Computed values

[PBE0] Co2SiO4 (Pnma): volume per atom = 10.6 Å3/atom [experiment: volume = 10.62 Å³/atom (diffraction)]
[DFT-HSE06] honeycomb IrLi2O3: shear modulus (isotropic average) = 48.5 GPa, polycrystalline Young's modulus E = 125 GPa, isotropic transverse contraction ratio = 0.291, stiffness matrix element C11 = 165 GPa, stiffness matrix element C12 = 67.5 GPa, stiffness matrix element C13 = 63.1 GPa
[vdW-DF2] P2Se5 (P21/c): heat of formation = 0.01 eV/atom
[DFT-r2SCAN] LiAlPO5H (P-1): computed smallest direct gap = 6.79 eV
[revPBE+D3] CsCl-type RhGd: volume per atom = 19.6 Å3/atom [experiment: volume = 20.27 Å³/atom (diffraction)]
[revPBE+D3] Cs3Cu2I5 (Pnma): heat of formation = -0.92 eV/atom
[HSEsol] Al2MnO4 spinel: bulk modulus K = 210 GPa [experiment: bulk modulus = 200 GPa (single crystal, Brillouin scattering)]
[r2SCAN, harmonic] anatase TiO2: highest vibrational frequency at Γ including longitudinal-transverse optical splitting = 860 cm^-1
[r2SCAN+rVV10 with independent particles and HSE06's gap, where absorption reaches 1 per μm] Ag5CsTe3 (P42/mnm), on the r2SCAN+rVV10 structure: computed Eg,opt = 0.79 eV
[optB86b-vdW] EuIr2Si2 (I4/mmm): a-axis length = 4.101 Å, lattice constant c = 10.119 Å [experiment: a = 4.066, c = 10.022 Å (10 K, synchrotron powder diffraction)]
[r2SCAN+D3] matlockite-type BaClF (P4/nmm): a-axis length = 4.383 Å, lattice constant c = 7.209 Å [experiment: a = 4.394, c = 7.225 Å (diffraction)]
[r2SCAN+D4] Pb5S2I6 (C2/m): heat of formation = -0.73 eV/atom